Calculated properties

| Crystal | Symmetry | Case | Functional | Remark | Computed E$_g$ (direct) [eV] | lab value |
|---|---|---|---|---|---|---|
| YLuCl6 | - | sheet, +0.75% biaxial strain in its plane | HSE06@PBE | - | 6.922 | - |
| 3C-SiC | - | - | PBE0 | - | 6.466 | smallest direct gap = 6.0 eV (3C, 298 K) |
| rhombohedral NaNCO | R3m, rhombohedral | +2.4% uniaxial strain parallel to [0001] | DFT-r2SCAN | - | 5.122 | - |
| rhombohedral NaBiHf$_2$O$_6$ | R3, rhombohedral | - | r2SCAN+rVV10 | - | 3.729 | - |
| rhombohedral BiSbSe$_2$Te | R3m, rhombohedral | -1.2% isotropic strain within the (0001) plane | r2SCAN+D3(BJ) | - | 0.595 | unstrained BiSbSe2Te (alloy, R-3m): band gap = 0.26 eV (5 K, onset of infrared transmittance) |
| orthorhombic Hf$_2$ZrO$_6$ | Immm, orthorhombic | at 3 GPa | HSE06@PBE | - | 5.527 | - |
| Ca2SiO4 | P21/c | - | PBE0 | - | 7.298 | - |
| tetragonal Cs$_2$SiCl$_2$F$_4$ | I4/mmm, tetragonal | -0.5% isotropic strain within the (110) plane | HSE06@PBE | - | 6.996 | - |
| tetragonal KMgP | P4/nmm, tetragonal | -3% isotropic strain within the (110) plane | HSE06@PBE | - | 2.897 | - |
| orthorhombic SnSe | Pnma, orthorhombic | +1.5% uniaxial strain parallel to [100] | DFT-HSE06 | doubtful: the k-points may have missed a band edge, or a crossing of bands | 1.290 | unstrained SnSe (orthorhombic layered Pmcn, Pnma): smallest direct gap = 1.05 eV (300 K, polarised white-light reflection/transmission) |
| tetragonal YGaAl$_2$N$_4$ | P$\bar{4}$2m, tetragonal | lattice fixed to that of ScGaAl$_2$N$_4$ | DFT-r2SCAN | - | 3.487 | - |
| Li2ThN2 | P-3 | at 3 GPa | HSEsol | - | 3.427 | - |
| orthorhombic BaSrHfTiO$_6$ | Pmmm, orthorhombic | under biaxial strain of +1% in the (001) plane, other dimensions fixed | DFT-PBE | - | 2.355 | - |
| chalcopyrite LiInTe$_2$ | - | +3% isotropic strain within the (001) plane | DFT-HSE06 | - | 2.064 | unstrained LiInTe2 (chalcopyrite, I-42d): band gap = 1.46 eV |
| cubic HfO2 | Fm-3m | at 6 GPa | GW (G0W0 from PBEsol) | - | 5.410 | HfO2 (phase not stated) at ambient pressure: smallest direct gap = 5.9 eV |
| monoclinic In$_5$P$_3$As$_2$ | Cm, monoclinic | -1.2% uniaxial strain parallel to [010] | DFT-r2SCAN | - | 0.572 | In5P3As2 (alloy, F-43m): band gap = 0.93 eV (film, 4 K, photoluminescence) |
| SiO2 | Cc | -1.5% uniaxial strain along [100] | HSE06@PBE | - | 7.390 | unstrained SiO2 (P42/mnm): optical gap = 8.75 eV (single crystal, 290 K, optical absorption threshold) |
| monoclinic In$_3$AlP$_4$ | Cm, monoclinic | - | rVV10 | - | 0.739 | In3AlP4 (alloy, P63mc): band gap = 2.05 eV (nanostructure, 300 K, cathodoluminescence) |
| CdTe | - | - | HSE06@PBE | - | 1.440 | band gap = 1.49 eV (zincblende, 298 K, direct) |
| rhombohedral InGa$_3$O$_6$ | R3, rhombohedral | - | HSE06@PBE | - | 3.507 | In0.5Ga1.5O3 (alloy, monoclinic beta-Ga2O3 type (dominant), C2/m): band gap = 4.55 eV (film) |
| monoclinic Ga$_3$AlN$_4$ | Cm, monoclinic | Cm ordering, 29% unlike pairs | PBE0@PBE | - | 3.939 | Ga3AlN4 (alloy, P63mc): band gap = 3.95 eV (film, 106 nm, 300 K, spectroscopic ellipsometry) |
| monoclinic In$_4$Ga$_2$P$_3$As$_3$ | Cm, monoclinic | - | DFT-PBEsol | - | 0.148 | - |
| trigonal HfTi$_4$S$_3$Se$_7$ | P3m1, trigonal | under biaxial strain of +2.4% in the (0001) plane, other dimensions fixed | r2SCAN+D3(BJ) | doubtful: the gap is so narrow that the bands may be crossed or inverted | 0.154 | - |
| BiAlO3 | R-3c | - | DFT-r2SCAN | - | 3.136 | - |
| monoclinic HfGeSi$_4$N$_8$ | Pm, monoclinic | +1.2% isotropic strain within the (001) plane | DFT-PBE | - | 3.022 | - |
| TiSnS$_4$ | - | two-dimensional (2D) nanosheet, biaxially strained in plane by +2% | DFT-PBE | - | 0.688 | - |
| MoSSe | - | two-dimensional (2D) nanosheet, +0.75% in-plane uniaxial strain perpendicular to the shortest lattice vector | DFT-PBEsol | - | 1.655 | - |
| MgO | - | +1% uniaxial strain parallel to [111] | PBEsol+D3 | - | 4.369 | unstrained MgO (rocksalt, Fm-3m): band gap = 7.5 eV (approximate value) |
| HfGe3O8 | Immm | - | DFT-HSE06 | - | 3.098 | - |
| wurtzite BP | - | - | GW (G0W0 from PBE) | - | 3.594 | BP (F-43m): smallest direct gap = 4.25 eV (film, photo- and electroreflectance) |
| Al6P3As2Sb | C2 | - | HSE06@PBE | - | 1.813 | - |
| ScCu2AlO4 | P2/m | - | B3LYP | - | 3.973 | - |